Calculated properties

1. wurtzite CdS [#186]: PET-OMat-S (machine-learned potential) shear modulus (Hill average) 17.44 GPa, Young's modulus (Hill average) 47.16 GPa, elastic constant C11 77.25 GPa, elastic constant C12 44.06 GPa, elastic constant C13 37.21 GPa, elastic constant C33 85.88 GPa; vs expt.: shear modulus 15 GPa (hexagonal, 293 K, polycrystal average from single-crystal data), Young's modulus 42 GPa (hexagonal, 293 K, polycrystal average from single-crystal data), C11 81 GPa (hexagonal, single crystal), C12 58.1 GPa (hexagonal, single crystal, constant electric field), C13 46.2 GPa (hexagonal, single crystal, constant electric field), C33 93.7 GPa (300 K)
2. wurtzite ZnSe [P63mc]: PBE+D3(BJ) shear modulus (Hill average) 26.69 GPa, Young's modulus (Hill average) 70.19 GPa, elastic constant C11 101.2 GPa, elastic constant C12 49.40 GPa, elastic constant C13 36.53 GPa; vs expt.: ZnSe (F-43m): shear modulus 29.1 GPa; ZnSe (zincblende, F-43m): Young's modulus 67 GPa
3. TiSiC2 [P3m1]: PET-MAD-S 1.6 (machine-learned potential) shear modulus (Hill average) 97.31 GPa, Young's modulus (Hill average) 248.8 GPa, elastic constant C11 353.7 GPa, elastic constant C12 127.7 GPa, elastic constant C13 126.1 GPa, elastic constant C33 243.7 GPa
4. cubic Cu [#225]: PET-OMAD-S (machine-learned potential) shear modulus (Hill average) 51.65 GPa, Young's modulus (Hill average) 139.2 GPa, elastic constant C11 185.3 GPa, elastic constant C12 135.5 GPa, elastic constant C44 83.77 GPa; vs expt.: shear modulus 48 GPa (bulk), Young's modulus 129.8 GPa (298 K, OFHC grade), C11 170.2 GPa (single crystal), C12 121.4 GPa (single crystal, 300 K), C44 75.4 GPa (at room temperature, by averaging published measurements, on single crystals)